DFT results

formula	space group	system	theory	remark	result	experiment
Ruddlesden-Popper Ba₂O₄Pb	I4/mmm, no. 139	(001) facet, film thickness 19.9 Å	PBE+D3	-	electron affinity 2.57 eV	-
4H-CSi	P6₃mc, no. 186	(10-10) facet, 5.3 Å layer with hydrogen surface passivation	PBE+D3	-	ionization energy 5.11 eV	-
CdTe	-	(110) film, about 9 Å thick, with Se for the outermost Te	HSE06@PBE	-	ionization energy 5.90 eV	-
rutile GeO₂	P4₂/mnm, no. 136	neutral O vacancy defect, 24-atom supercell	DFT (PBE)	-	mean outward shift of the defect site's first shell of neighbours -0.035 Å; largest shift of a host atom 0.104 Å	-
Zn7Hg2S3Te6	Cm	-	rSCAN	doubtful: it includes the strain energy of another functional's geometry	energy of mixing from Hg3STe2 and Zn3STe2 in the P3m1 structure 6.965 meV/atom	-
CoNiCu	I4mm	(110) surface, 3.5 Å film	DFT (PBEsol)	-	net magnetic moment 0.84 μB/atom	-
Sb2SeTe2	Pm	-	MACE-MPA-0+D3(BJ) (machine-learned potential)	-	shear modulus (Hill average) 16.66 GPa; Young's modulus (Hill average) 42.79 GPa; Poisson's ratio (Hill average) 0.284	-
PtNiSi2	-	(010) film, about 12 Å thick (on the ordered crystal's own axes)	DFT-LDA	-	density of states within about 0.2 eV of the Fermi level 0.488 states/eV per atom	-
GeSb2Se4	R3m	sheet, 2 layers	DFT-LDA	-	cleavage energy 0.38 J/m2	-
In3GaN3As	P3m1	neutral Ga vacancy, 32-atom cell	DFT (PBEsol)	-	calculated gap between filled and empty levels 0.000 eV	-
InLuNiZn	F-43m, no. 216	-	DFT (PBE)	doubtful	density of states within about 0.4 eV of the Fermi level 0.424 states/eV per atom	-
InAs	-	(110) film, about 11 Å thick, with Sb for the outermost As	DFT (PBE)	-	ionization energy 4.45 eV	-
Co6Fe4NiPt	Fmm2	-	DFT (PBEsol)	-	density 10.31 g/cm³; mean distance to the nearest neighbour 2.454 Å; lattice constant a 5.012 Å; lattice constant b 7.050 Å; lattice constant c 15.15 Å; mean distance from Ni to its 12 nearest neighbours 2.538 Å	-
AsCd₂Cl	P3m1, no. 156	(11-20) facet, film thickness 4.5 Å	DFT (PBE)	-	electron affinity 3.75 eV	-
Al₂NbNi	I-4m2, no. 119	(100) facet, film thickness 3.8 Å	DFT (PBE)	doubtful	density of states within about 0.2 eV of the Fermi level 0.641 states/eV per atom	-
rutile O₂Sn	P4₂/mnm, no. 136	(100) facet, film thickness 12.0 Å	DFT (PBE)	-	mean distance to the nearest neighbour 2.058 Å; distance between the film's outermost nuclei 11.80 Å; shortest distance between two atoms 2.021 Å	-
CdO₃Zn₂	Imm2, no. 44	(010) facet, film thickness 10.2 Å	DFT (PBE)	-	electron affinity 5.28 eV	-
LaO₆Ru₂Sb	R3, no. 146	-	DFT (PBE)	doubtful: the average over energy may be far from the value at the Fermi level itself, and can even change the other way	density of states within about 0.4 eV of the Fermi level 0.646 states/eV per atom	-
MoSe₄W	P-3m1, no. 164	-	rev-vdW-DF2	-	lattice constant a 3.303 Å; lattice constant c 26.13 Å	-
B1 PbTe	-	(110) facet, film thickness 7.0 Å	WC	doubtful: it includes the strain energy of another functional's geometry	surface energy 0.52 J/m2	-
BrY	P-3m1, no. 164	-	r2SCAN+D3(BJ)	-	lattice constant a 3.761 Å; lattice constant c 9.986 Å	-
AuGaLi₄Mg₂	R3m, no. 160	(11-20) facet, film thickness 11.5 Å	DFT (PBE)	-	work function 3.75 eV	-
AlH3	R-3c	(11-20) surface, 4.5 Å film	HSE06@PBE	-	calculated smallest direct gap 4.190 eV	bulk AlH3 (R-3c): optical gap 3.72 eV (powder, UV-vis diffuse reflectance absorption edge)
PW	-	(100) film, thickness ≈ 8 Å	DFT (PBEsol)	-	lattice constant a 3.228 Å; lattice constant b 6.229 Å; mean distance to the nearest neighbour 2.434 Å; height between the outermost atoms 7.406 Å	-